First-principles data

crystal	symmetry	method	remark	enthalpy of formation [eV/atom]	measured
AuVO3	R-3, no. 148	r²SCAN+rVV10	-	-1.56	-
Au3Pd	Pmm2, no. 25	MS-PBEl	-	-0.05	Au3Pd (alloy, Fm-3m): formation enthalpy = -32 kJ/mol (298 K, direct reaction calorimetry)
MgCdZn2Te4	R3m, no. 160	MACE-MPA-0 (machine-learned potential)	-	-0.58	-
MgCdH2O2F2	Pm, no. 6	PBEsol+D3(BJ)	doubtful: it includes the strain energy of another functional's geometry	-2.00	-
inverse Heusler Fe2CoGa	-	SevenNet-l3i5 (machine-learned potential)	-	-0.15	-
CdHg3Se2Te2	Cmm2	r2SCAN	-	-0.31	-
BaCuP	P-6m2	vdW-DF2	-	-0.85	-
Cs6AgAuO2	P-6m2, no. 187	SevenNet-0+D3(BJ) (machine-learned potential)	-	-0.68	-
Sr2Ca2Ru4SiGe3	I4mm	TPSS	doubtful: it includes the strain energy of another functional's geometry	-0.53	-
Ba4AsBr2Cl3	Imm2, no. 44	AM05	-	-2.28	-
NaTaO2	P6_3/mmc, no. 194	r2SCAN	-	-2.44	-
LaBiRuAlO6	R3, no. 146	TM	-	-2.25	-
MnCo2In	Fm-3m, no. 225	PBEsol	-	0.08	-
Hf2ZrVN4	Pmmm	r2SCAN	-	-1.82	-
D022-TiGa3	-	PBEsol	-	-0.44	-
CsRbCa2Sb2	P4mm	PET-OMat-S (machine-learned potential)	-	-0.81	-
Zr3S3SeTe2	Cm, no. 8	HSE06+D3(BJ)	doubtful: it includes the strain energy of another functional's geometry	-1.35	-
NaYLuF7	Amm2	r2SCAN	-	-4.06	-
Ti4AsN2S	P-6m2, no. 187	optB88-vdW	-	-1.61	-
MgZnS2	I-42d, no. 122	HSE06	doubtful: it includes the strain energy of another functional's geometry	-1.24	-
MgCdZn3S5	R3m, no. 160	PBEsol+D3(BJ)	doubtful: it includes the strain energy of another functional's geometry	-0.92	-
MgSn2Bi2	Cmc2_1, no. 36	LDA	doubtful: it includes the strain energy of another functional's geometry	-0.05	-
Zr4RuPd	P4/mmm, no. 123	WC	-	-0.47	-
HfNb2Ru3N6	P312, no. 149	HSE06	-	-0.42	-
MgHfZrZn	P4mm, no. 99	PBEsol	-	-0.10	-
V3C2N	Immm	MACE-MPA-0 (machine-learned potential)	-	-0.66	-
Sr4Ir4TlCdSi2	I4mm, no. 107	r2SCAN	-	-0.51	-
CuTi2As3	P-4m2, no. 115	r2SCAN	-	-0.62	-
Ga3BSb4	R3m, no. 160	AM05	doubtful: it includes the strain energy of another functional's geometry	0.11	-
MgIrP	P-6m2, no. 187	optB88-vdW	-	-0.51	-
Y2IrNi3	R-3m, no. 166	optB88-vdW	doubtful: it includes the strain energy of another functional's geometry	-0.64	-
As2OSe2	C2/m, no. 12	LDA	-	-0.43	-